Crystal; Space group; Case; observed; Functional; Result
orthorhombic NbBiPb2O6; Pmm2, No. 25; -; -; MACE-MPA-0 (machine-learned potential); lowest q = 0 optical phonon frequency ν_opt (minus sign if imaginary) -118.6 1/cm
rhombohedral NbHfCN; R3m, No. 160; -; -; r2SCAN meta-GGA; "density of electronic states g(E) within roughly 0.2 eV on either side of the Fermi level 0.316 states/eV per atom; average electron speed at the Fermi level 6.939 10⁵ m/s"
MgHg2STe2; P3m1; -; -; MACE-MPA-0 (machine-learned potential); lowest q = 0 optical phonon frequency ν_opt (minus sign if imaginary) 21.50 1/cm
Al4Te2SeS; P3m1; -; -; DFT-LDA; direction-averaged hole mass mh (harmonic mean) 0.334 m₀
monoclinic Zn3GeO4; Cm, No. 8; -; -; PET-OMat-S (machine-learned potential); cell volume per atom 13.5 Å^3/atom
MoSe2; -; isolated sheet, uniaxial Δa/a0 = -0.5%, with a the shortest lattice vector; -; GFN1-xTB (tight binding); lowest q = 0 optical phonon frequency ν_opt (minus sign if imaginary) 140.3 1/cm
trigonal TaC; P3m1, No. 156; under an applied pressure of 4 GPa; TaC (Fm-3m) at ambient pressure: volume = 11.04 Å³/atom (diffraction); PET-MAD-S 1.6 (machine-learned potential); cell volume per atom 13.7 Å^3/atom
monoclinic Ge4Si3C; Cm, No. 8; (001) plane strained biaxially by -2.4%; -; GFN1-xTB (tight binding); cell volume per atom 19.9 Å^3/atom